Computed values

Calculations on K3Ag3P2 (space group R-3m) with r²SCAN+D4 yield an electron effective mass of 0.30 m0.
With HSE06, we obtain for TiAl3-type VPd3 ((001) in-plane biaxial strain of -1%) an E_strain of 1.972 meV atom⁻¹.
With PET-MAD-S 1.6 (machine-learned potential), we obtain for BaLuCuSe3 (space group Cmcm) an E_f of -1.82 eV per atom.
Calculations on ZrAuCuIn (space group F-43m) with rSCAN yield a cell volume per atom of 18.0 Å³ per atom.
With optB88-vdW, we obtain for Hf2Ta2CN3 (space group P4mm) an E_f of -1.56 eV per atom.
Calculations on TeI3 (space group Cm) (in the TeBr3 lattice) with HSE06+D3 yield a calculated E_g (direct) of 1.663 eV.
With LDA, we obtain for Au2AgCu (space group Cmmm) an E_f of -0.01 eV per atom.
Calculations on Sn3Pt2S8Se2 (space group P3m1) (-1.5% uniaxial strain along [11-20]) with r²SCAN+D3(BJ) yield a lowest optical phonon frequency at Γ (imaginary shown as negative) of 13.77 cm⁻¹.
Calculations on SrHfPt (space group P4/nmm) with HSE06 yield a calculated band gap of 0.00 eV.
Calculations on MgCdTe2 (space group I-42d) with PBEsol yield an arithmetic mean of the Voigt and Reuss shear moduli of 12.63 GPa, an E_VRH of 34.16 GPa, a single-crystal elastic constant C11 of 48.55 GPa, a single-crystal elastic constant C12 of 33.35 GPa and a single-crystal elastic constant C13 of 33.49 GPa.
Calculations on BiAlPAs (space group R3m) with PBEsol (remark: without LO-TO splitting) yield a highest phonon wavenumber at q = 0 (without LO–TO splitting) of 396 cm⁻¹.
Calculations on CuS (space group P63mc) with HSE06 yield a cell volume per atom of 17.5 Å³ per atom. In experiments on CuS (P63/mmc), the volume is 16.96 Å³/atom (295 K, diffraction).
With PET-OMAD-S (machine-learned potential), we obtain for Zr4CN (space group I-4m2) a lowest optical phonon frequency at Γ (imaginary shown as negative) of 171.9 cm⁻¹.
With PBEsol+D3(BJ), we obtain for Cl3F (space group Cmc21) an E_f of -0.39 eV per atom.
With r²SCAN, we obtain for strontium dialuminate (space group C2/c) ((001) in-plane biaxial strain of +2%) an E_strain of 6.796 meV atom⁻¹ and an average in-plane normal stress (+ tensile, − compressive) of 4.002 GPa.
Calculations on CuCdGaTe3 (space group Cm) with MACE-MPA-0 (machine-learned potential) yield a lowest optical phonon frequency at Γ (imaginary shown as negative) of 43.85 cm⁻¹.
Calculations on GeSb2Se4 (space group R-3m) (uniaxial strain ∥ [0001]: -2.25%, transverse dimensions constant) with rVV10 (remark: without LO-TO splitting) yield a highest phonon wavenumber at q = 0 (without LO–TO splitting) of 195 cm⁻¹.
With MACE-MPA-0+D3(BJ) (machine-learned potential), we obtain for InScGe2O7 (space group C2) an E_f of -2.30 eV per atom.
Calculations on PtCd5 (space group P-6m2) with PBEsol yield a lowest optical phonon frequency at Γ (imaginary shown as negative) of 27.05 cm⁻¹, a basal-plane ρ_e-ph at room temperature of 16.48 μΩ cm, a phonon resistivity ρ_ph parallel to c at room temperature of 12.79 μΩ cm and an average distance an electron travels between collisions at room temperature of 9.725 nm.
Calculations on InLuZn (space group P-62m) with PBEsol yield a single-crystal elastic constant C44 of 63.00 GPa, an isotropic Poisson ratio (VRH) of 0.237, a speed of sound (longitudinal, polycrystalline) of 3.909 km s⁻¹, a transverse acoustic velocity v_T in polycrystalline form of 2.295 km s⁻¹ and a Debye temperature derived from elastic moduli of 276.7 K.
Calculations on Ti3Nb3C4Si2 (space group P3m1) with vdW-DF-cx yield a mean density of states in a window of roughly ±0.4 eV centred on E_F of 0.374 states/eV per atom.
Calculations on In4GaAs3Sb2 (space group Cm) with SevenNet-l3i5+D3(BJ) (machine-learned potential) yield a lowest optical phonon frequency at Γ (imaginary shown as negative) of 31.87 cm⁻¹.
With PBEsol, we obtain for Cs2AuPbF6 (space group Fm-3m) a lowest optical phonon frequency at Γ (imaginary shown as negative) of 34.72 cm⁻¹.
Calculations on InTaO4 (space group C2/m) (+1.5% uniaxial strain along [010]) with PBEsol yield a static relative permittivity of 17.2.